Calculated properties

Task: estimate the DFT-HSE06 result for IrSbAs (space group P21/c).
Answer: theoretical least direct gap 1.40 eV

Q: What does DFT-HSE06 give for LiAgIn2Se4 (space group I-4)?
A: The theoretical least direct gap is 1.78 eV.

Task: estimate the r2SCANh result for Ba2SiSe4 (space group P21/m).
Answer: theoretical least direct gap 3.44 eV, density 4.76 g/cm³ and energy above competing phases -82 meV/atom
In experiments on it, the density is 4.9 g/cm³ (monoclinic, calculated from X-ray cell).

Q: What does r2SCAN+U give for CoF4 (cobalt(IV) fluoride) (space group P21/c, No. 14)?
A: The theoretical least direct gap is 1.16 eV.

Task: estimate the DFT-HSE06 result for RbKInGa2 (space group I4/mmm).
Answer: theoretical least direct gap 0.59 eV

Q: What does HSEsol give for MgCsSb (space group P63/mmc, No. 194)?
A: The theoretical least direct gap is 1.43 eV, the density is 3.90 g/cm³ and the energy above competing phases is 138 meV/atom.

Q: What does DFT-HSE06 give for lanarkite-type Pb2O5Se?
A: The theoretical least direct gap is 4.00 eV.

Task: estimate the DFT-HSE06 result for LaRbO2 (space group R-3m, No. 166).
Answer: theoretical least direct gap 4.85 eV, density 5.39 g/cm³ and energy above competing phases -96 meV/atom

Q: What does DFT-HSE06 give for Na7Re2N7 (space group P-1)?
A: The theoretical least direct gap is 2.72 eV.

Task: estimate the DFT-HSE06 result for UNCl3 (space group Cmcm).
Answer: theoretical least direct gap 2.79 eV

Task: estimate the DFT-HSE06 result for spinel cadmium indium selenide.
Answer: theoretical least direct gap 1.28 eV
In the lab, CdIn2Se4 (P-42m) shows a smallest direct gap of 1.72 eV (photocurrent spectral response in a photoelectrochemical cell).

Task: estimate the DFT-HSE06 result for Cs2Li2O4H2 (space group Immm, No. 71).
Answer: theoretical least direct gap 3.96 eV

Task: estimate the DFT-HSE06 result for CdCsSb (space group P63/mmc, No. 194).
Answer: theoretical least direct gap 0.75 eV

Task: estimate the DFT-r2SCAN result for CaO (burnt lime) (space group I4/mcm, No. 140).
Answer: theoretical least direct gap 2.62 eV
In experiments on CaO (Fm-3m), the smallest direct gap is 7.08 eV (assigned to Γ though others put the least direct gap at X, at an unstated temperature).

Task: estimate the HSEsol result for LuCsSiS4 (space group P21/c, No. 14).
Answer: theoretical least direct gap 3.97 eV, density 4.29 g/cm³ and energy above competing phases -32 meV/atom

Q: What does DFT-HSE06 give for Rb2NiH6 (space group Fm-3m)?
A: The theoretical least direct gap is 4.61 eV.